{"formula": "ZrO2", "sg": "P42/nmc", "xc": "r²SCAN", "volume [Å³/atom]": 11.3, "lab value": "volume = 11.13 Å³/atom (diffraction)"}
{"formula": "W2MoSi6", "sg": "C222, no. 21", "case": "+1.5% uniaxial strain along [100]", "xc": "MS2", "theoretical band gap [eV]": 0.00}
{"formula": "ordered Mg0.5Zn0.5F2", "sg": "I41/amd, no. 141", "xc": "HSE06@PBE", "theoretical band gap [eV]": 6.58}
{"formula": "Al3PAs2", "sg": "Imm2", "case": "+1% uniaxial strain along [100]", "xc": "revPBE", "theoretical smallest direct gap [eV]": 1.738}